Computed values

DFT (LDA) gives CuInSn (F-43m) an average DOS within approximately ±0.2 eV of the Fermi level of 0.349 states/eV per atom, an average vF of 11.82 10⁵ m/s, a GH of 24.38 GPa, a Hill-averaged Young's modulus of 66.20 GPa, a stiffness matrix element C11 of 119.8 GPa and a stiffness matrix element C12 of 56.45 GPa.
GW (G0W0 from r2SCAN) predicts that Ti3Ni3PtSb4 (Cm) has a theoretical Eg of 0.78 eV.
DFT-r2SCAN predicts that Cr₃B₄ (#71) has an average DOS within approximately ±0.2 eV of the Fermi level of 0.602 states/eV per atom.
HISS predicts that BaTiH₄ (#166) has a B0 of 63 GPa.
PET-OMAD-S (machine-learned potential) gives ordered In₀.₂₅Ga₀.₇₅As₀.₇₅Sb₀.₂₅ (#156) a GH of 29.46 GPa, a Hill-averaged Young's modulus of 75.09 GPa, a stiffness matrix element C11 of 95.69 GPa, a stiffness matrix element C12 of 39.94 GPa, a stiffness matrix element C13 of 27.19 GPa and a stiffness matrix element C33 of 120.3 GPa.
DFT-PBEsol predicts that Ga₄Al₂P₃As₃ (#6) (+3.6% [100] uniaxial strain) (remark: doubtful) has an electron effective mass of 0.19 m0.
r2SCANh gives Ba₂PH (#129) (same cell size and shape as Ba₂AsH) a theoretical Eg of 1.53 eV.
DFT-PBEsol gives ZnPd2In (Fm-3m) an atomic volume of 15.5 Å^3/atom.
DFT-PBEsol predicts that ordered Si₀.₃₇₅Ge₀.₆₂₅ (#160) has an atomic volume of 21.7 Å^3/atom.
DFT-HSE06 gives ordered Mg₀.₂Hg₀.₈Se₀.₄Te₀.₆ (#119) a theoretical lowest direct bandgap of 0.457 eV.
DFT-r2SCAN gives vacancy-ordered double perovskite Cs2PtBr6 (Fm-3m) a theoretical Eg of 1.58 eV. Experimentally, Cs2PtBr6 (Fm-3m) has an optical gap of 1.88 eV (powder).
PET-OMAD-S (machine-learned potential) gives Ba₂CaAs₂ (#72) a GH of 13.50 GPa, a Hill-averaged Young's modulus of 35.68 GPa, a Voigt-Reuss-Hill Poisson ratio ν_VRH of 0.322, an aggregate compressional wave velocity VP of 3.398 km/s, a shear sound speed (polycrystalline) of 1.743 km/s and a ΘD (elastic) of 178.2 K.
rev-vdW-DF2 gives MnO4 (P2/m) (spins ferromagnetic) a formation energy from the elements of -0.88 eV per atom.
DFT-HSE06 predicts that ScAl6BAs8 (P3m1) has a theoretical Eg of 0.81 eV.
rMS-RPBEl gives HfSn₄Se₁₀ (#164) a theoretical lowest direct bandgap of 1.115 eV.
DFT-PBEsol predicts that LaScCu₂O₄ (#164) has a min. optical phonon freq. at Γ (imag. as negative) of 35.68 cm⁻¹.